Computed values

formula	space group	system	method	remark	result	experiment
Na2TaBiO6 (sodium tantalum bismuth oxide)	R3	Pb_Na defect (site 2 of 2), 1 in every 8 substituted	r2SCAN	doubtful	calculated max. energy gap near E_F 1.409 eV	-
Hf2SnSSe5	P3m1	-	rVV10	-	calculated max. energy gap near E_F 0.394 eV; calculated ε(lowest unoccupied) − ε(highest occupied) 0.394 eV	-
ordered inverse spinel Mg2TiO4	-	As_Mg defect (6-fold site), 1 in every 8 substituted	HSE06	-	calculated max. energy gap near E_F 2.169 eV; calculated ε(lowest unoccupied) − ε(highest occupied) 2.169 eV; total spin moment per cell 1 μ_B; highest spin moment of any atom 0.733 μ_B	-
stannite Cu2CdSnSe4	-	Si_Sn defect, 20% Si-doped	PBEsol0	doubtful: differences from other cells or methods may come from unequal k-meshes, smearings or other settings	calculated max. energy gap near E_F 1.435 eV; calculated ε(lowest unoccupied) − ε(highest occupied) 1.435 eV	undoped Cu2CdSnSe4 (I-42m): band gap = 0.9 eV
KCr5S8 (potassium chromium sulfide)	C2/m	neutral v_S defect (site 1 of 4), 28 atoms per supercell	HISS	not the ground state	calculated max. energy gap near E_F 0.606 eV; calculated ε(lowest unoccupied) − ε(highest occupied) 0.402 eV; total spin moment per cell 32 μ_B; highest spin moment of any atom 3.436 μ_B	-
K4Cu2AsSb	Amm2	neutral v_K defect (site 2 of 2), 32 atoms per supercell	HSE06	-	calculated max. energy gap near E_F 1.594 eV; calculated ε(lowest unoccupied) − ε(highest occupied) 0.000 eV	-
Mg2PdO4 (magnesium palladium oxide)	Imma	-	HSE06	-	calculated max. energy gap near E_F 2.463 eV; calculated ε(lowest unoccupied) − ε(highest occupied) 2.463 eV	-
wurtzite-stannite Cu2ZnSiSe4	-	-	DD-RSH-CAM	-	calculated max. energy gap near E_F 2.162 eV; calculated ε(lowest unoccupied) − ε(highest occupied) 2.162 eV	band gap = 2.2 eV (orthorhombic, wurtzite-derived)
BaAl2O4 (barium aluminum oxide)	Ama2	neutral v_Ba defect, 42 atoms per supercell	PBEsol	-	calculated max. energy gap near E_F 4.192 eV; calculated ε(lowest unoccupied) − ε(highest occupied) 0.000 eV	undoped BaAl2O4 (P63): band gap = 5.8 eV (approximate)
palmierite-type Ba3Nb2O8	-	-	TASK	-	calculated max. energy gap near E_F 6.032 eV; calculated ε(lowest unoccupied) − ε(highest occupied) 6.032 eV	-
hexagonal CrSi2	-	Be_Si defect, 1 in every 18 substituted	CAM-B3LYP	-	calculated max. energy gap near E_F 2.079 eV; calculated ε(lowest unoccupied) − ε(highest occupied) 2.079 eV; total spin moment per cell 2 μ_B; highest spin moment of any atom 1.134 μ_B	undoped CrSi2 (C40 hexagonal, P6222): band gap = 0.35 eV (indirect)
MgHgCdTe3 (magnesium mercury cadmium telluride)	P3m1	In_Hg defect (site 2 of 2), 1 in every 6 substituted	LAK	doubtful	calculated max. energy gap near E_F 0.534 eV	-
RbInBiH	R3m	-	HSE06	-	calculated max. energy gap near E_F 0.420 eV; calculated ε(lowest unoccupied) − ε(highest occupied) 0.420 eV	-
Au2BrI	-	sheet	HSE06	-	calculated max. energy gap near E_F 2.926 eV; calculated ε(lowest unoccupied) − ε(highest occupied) 2.926 eV	-
HfTiPtS6	P3m1	neutral Hf-on-Pt antisite, 36-atom cell	rVV10	-	calculated max. energy gap near E_F 0.311 eV; calculated ε(lowest unoccupied) − ε(highest occupied) 0.311 eV	-
Na2Ga2GeS6	Fdd2	-	BEEF-vdW	-	calculated max. energy gap near E_F 2.836 eV; calculated ε(lowest unoccupied) − ε(highest occupied) 2.836 eV	band gap = 3.1 eV (orthorhombic)
HgO (mercury oxide)	C2/c	Ag_Hg defect, 1 in every 18 substituted	HSE06+D3(BJ)	-	calculated max. energy gap near E_F 1.593 eV; calculated ε(lowest unoccupied) − ε(highest occupied) 1.593 eV; total spin moment per cell 1 μ_B; highest spin moment of any atom 0.460 μ_B	undoped HgO (Pnma): band gap = 2.19 eV (powder, photoconductivity)
ZnSnO3 (zinc tin oxide)	R32	neutral Zn_i defect, 40 atoms per supercell	B3LYP	-	calculated max. energy gap near E_F 2.183 eV; calculated ε(lowest unoccupied) − ε(highest occupied) 0.000 eV	undoped ZnSnO3 (R-3): optical gap = 3.7 eV (at an unstated temperature, by optical absorption)
BaSrPBr	R3m	neutral P vacancy, 28-atom cell	HSE12s	-	calculated max. energy gap near E_F 0.952 eV; total spin moment per cell 1 μ_B; highest spin moment of any atom 0.017 μ_B	-
Te2Se	-	ultrathin sheet	HSE06	-	calculated max. energy gap near E_F 1.097 eV; calculated ε(lowest unoccupied) − ε(highest occupied) 1.097 eV	-
InBiO4 (indium bismuth oxide)	P2/c	neutral In_Bi defect, 24 atoms per supercell	r2SCAN	doubtful	calculated max. energy gap near E_F 1.602 eV	-
GeSi7	Pmn2_1	Sn_Ge defect, 1 in every 4 substituted	r2SCAN0	-	calculated max. energy gap near E_F 1.712 eV; calculated ε(lowest unoccupied) − ε(highest occupied) 1.712 eV	-
Ga7P6Sb	R3m	neutral Ga_P defect (site 2 of 6), 42 atoms per supercell	r2SCAN	doubtful: the moment doesn't fit the electron count, so bands are partly filled on this k-mesh	calculated max. energy gap near E_F 0.235 eV; calculated ε(lowest unoccupied) − ε(highest occupied) 0.000 eV	-
Pb6SSe3Te2	C2/m	neutral Se_Pb defect (site 2 of 2), 36 atoms per supercell	optB86b-vdW	-	calculated max. energy gap near E_F 0.507 eV; calculated ε(lowest unoccupied) − ε(highest occupied) 0.507 eV	-
Ca2MgO3 (calcium magnesium oxide)	Immm	P_O defect (site 2 of 2), 1 in every 15 substituted	PBEsol	-	calculated max. energy gap near E_F 2.364 eV; calculated ε(lowest unoccupied) − ε(highest occupied) 0.298 eV	-
Ag2TlAlS4 (silver thallium aluminum sulfide)	I-4	Zn_Ag defect (site 1 of 2), 1 in every 8 substituted	DD-RSH-CAM	-	calculated max. energy gap near E_F 1.337 eV; calculated ε(lowest unoccupied) − ε(highest occupied) 0.000 eV	-
BaPbHf2O6	Amm2	-	HSE06	-	calculated max. energy gap near E_F 5.110 eV; calculated ε(lowest unoccupied) − ε(highest occupied) 5.110 eV	-
Mn2SCl2	C2/m	-	r2SCAN	-	calculated max. energy gap near E_F 2.421 eV; calculated ε(lowest unoccupied) − ε(highest occupied) 2.421 eV	-
In4AlP4Sb	I-4m2	As_P defect (next to 4 In), 1 in every 12 substituted	HSE06	-	calculated max. energy gap near E_F 0.927 eV; calculated ε(lowest unoccupied) − ε(highest occupied) 0.927 eV	-
2H-WSe2	-	Li_W defect, 1 in every 18 substituted	BEEF-vdW	doubtful: the moment doesn't fit the electron count, so bands are partly filled on this k-mesh	calculated max. energy gap near E_F 0.414 eV; calculated ε(lowest unoccupied) − ε(highest occupied) 0.000 eV	undoped WSe2 (layer-type, P63/mmc): band gap = 1.2 eV
ilmenite CdSnO3	R-3	Ca_Sn defect, 1 in every 8 substituted	PBEsol0	-	calculated max. energy gap near E_F 1.919 eV; calculated ε(lowest unoccupied) − ε(highest occupied) 0.901 eV; total spin moment per cell 2 μ_B; highest spin moment of any atom 0.291 μ_B	undoped CdSnO3 (ilmenite, R-3): band gap = 3.07 eV
rhombohedral LaGaO3	R-3c	P substituting for O, 4.17% P	DD-RSH-CAM	-	calculated max. energy gap near E_F 2.137 eV; total spin moment per cell 1 μ_B; highest spin moment of any atom 0.334 μ_B	undoped LaGaO3 (orthorhombic perovskite, Pnma): band gap = 4.4 eV